DFT results

Task: estimate the GGA-PBE result for ZrHfSr2O6 [P4/mbm, #127].
Answer: V/N 14.1 A^3/atom

Task: estimate the DFT-LDA result for AlB5N6 [P-6m2].
Answer: V/N 9.9 A^3/atom

Task: estimate the EAM (force field) result for Ni4PtCo2Fe [P4mm, #99].
Answer: V/N 11.3 A^3/atom

In experiments on FeNi3 (Pm-3m), the volume is 11.14 Å³/atom (diffraction).
Q: What does EAM (force field) give for FeNi3 [R-3m, #166]?
A: The V/N is 10.7 A^3/atom.

When unstrained Ti3C2Si (P63/mmc) is measured, the volume is 11.89 Å³/atom (diffraction).
Q: What does GGA-PBEsol give for α-Ti3C2Si ((0001)-plane biaxial strain: +0.8%)?
A: The V/N is 11.9 A^3/atom.

As measured, GaBO3 (R-3c) has a volume of 8.53 Å³/atom (100 K, diffraction).
Q: What does PET-OMat-S (machine-learned potential) give for calcite-type gallium borate [R-3c, #167]?
A: The V/N is 8.9 A^3/atom.

Q: What does r2SCAN meta-GGA give for SnAg2Au3 [C2/m, #12] ((001)-plane biaxial strain: -1%)?
A: The V/N is 18.3 A^3/atom.

Q: What does GGA-PBEsol give for Co2HfSi2 [I4/mmm, #139]?
A: The V/N is 13.0 A^3/atom.

Measurements on CdSe (P63mc) at ambient pressure find a volume of 28.05 Å³/atom (diffraction).
Q: What does PBEsol+D3(BJ) give for zinc-blende cadmium selenide (at a pressure of 4 GPa)?
A: The V/N is 25.6 A^3/atom.

Task: estimate the DFT-LDA result for H4InNF4 [I4/mcm, #140].
Answer: V/N 10.0 A^3/atom

Q: What does GGA-PBE give for YScSi2O7 [C2, #5]?
A: The V/N is 12.4 A^3/atom.

Q: What does SevenNet-0 (machine-learned potential) give for PtCoHfSi2 [I-4m2, #119]?
A: The V/N is 14.8 A^3/atom.

Task: estimate the PET-OMat-S (machine-learned potential) result for TiCuAl2 [Imm2].
Answer: V/N 15.1 A^3/atom

Task: estimate the MACE-MPA-0 (machine-learned potential) result for lithium zirconium nitride (Li2ZrN2) [P-3m1, #164].
Answer: V/N 10.4 A^3/atom

Q: What does GFN1-xTB (tight binding) give for Al2Ga4P5Sb [Cm, #8] ((010)-plane biaxial strain: +0.8%)?
A: The V/N is 23.1 A^3/atom.

Q: What does GGA-PBE give for SnPdNiAu [P3m1, #156] ((11-20)-plane biaxial strain: -1.2%)?
A: The V/N is 18.7 A^3/atom.